Computed values

W2ZrTiN4 in P3m1
functional: HSE06
density of states within about 0.2 eV of the Fermi energy: 0.389 states/eV per atom

ZrPtNiZn in I-4m2
functional: WC
density of states within about 0.2 eV of the Fermi energy: 0.640 states/eV per atom
⟨v_F⟩: 4.530 10⁵ m/s

Sr2Ni2Ru2Si3Ge in C2, (001) in-plane biaxial strain of +1.5%
functional: PBEsol
density of states within about 0.2 eV of the Fermi energy: 0.407 states/eV per atom
elastic strain energy: 4.732 meV/atom
mean in-plane stress (negative in compression): 2.796 GPa

Sr2Cd4AlInSi2 in C2, at the lattice parameters of Sr2Zn4AlInSi2
functional: HSE12
density of states within about 0.2 eV of the Fermi energy: 0.170 states/eV per atom

Sc3TiCu4 in P4/mmm
functional: WC
density of states within about 0.2 eV of the Fermi energy: 0.851 states/eV per atom
near-E_F spin polarization: 15.34 %
largest single-site spin moment (m_max): 0.456 Bohr magnetons

rock-salt niobium(IV) carbide, under +1.8% shear between [110] and [001]
functional: HSE06
density of states within about 0.2 eV of the Fermi energy: 0.286 states/eV per atom
⟨v_F⟩: 10.28 10⁵ m/s
elastic strain energy: 2.454 meV/atom
shear stress τ: 3.741 GPa

TiAl (titanium monoaluminide) in Cm
functional: HSE06
density of states within about 0.2 eV of the Fermi energy: 0.336 states/eV per atom

SbSO in I4/mmm
functional: LDA (VWN)
density of states within about 0.2 eV of the Fermi energy: 0.109 states/eV per atom

NiCrF6 in R-3
functional: vdW-DF-C09
remark: not the ground state
density of states within about 0.2 eV of the Fermi energy: 0.833 states/eV per atom
near-E_F spin polarization: 98.55 %
largest single-site spin moment (m_max): 1.988 Bohr magnetons

InGa2N2As in Imm2, (001) in-plane biaxial strain of +1.5%
functional: MS-PBEl
density of states within about 0.2 eV of the Fermi energy: 0.127 states/eV per atom
elastic strain energy: 2.802 meV/atom
mean in-plane stress (negative in compression): 1.764 GPa

LiY4Zn2Al in R-3m
functional: r2SCAN+D3(BJ)
density of states within about 0.2 eV of the Fermi energy: 0.933 states/eV per atom

Fe3Ge in Pm-3m
functional: mBEEF
density of states within about 0.2 eV of the Fermi energy: 0.483 states/eV per atom
⟨v_F⟩: 4.593 10⁵ m/s
near-E_F spin polarization: 8.20 %
largest single-site spin moment (m_max): 2.587 Bohr magnetons
measured: ordered moment = 2.2 μB (for Fe, by magnetisation measurements)

Nb3Pd2 in I4/mmm, (001) in-plane biaxial strain of -1.5%
functional: optB88-vdW
density of states within about 0.2 eV of the Fermi energy: 0.723 states/eV per atom

GeSi3 in R-3
functional: PBEsol
density of states within about 0.2 eV of the Fermi energy: 0.131 states/eV per atom

MoP (molybdenum monophosphide) in P-6m2, (0001) in-plane biaxial strain of +1%
functional: OFR2
density of states within about 0.2 eV of the Fermi energy: 0.424 states/eV per atom
⟨v_F⟩: 5.761 10⁵ m/s
elastic strain energy: 3.234 meV/atom
mean in-plane stress (negative in compression): 3.778 GPa

Al3B2P4Sb in R3m
functional: N12
density of states within about 0.2 eV of the Fermi energy: 0.198 states/eV per atom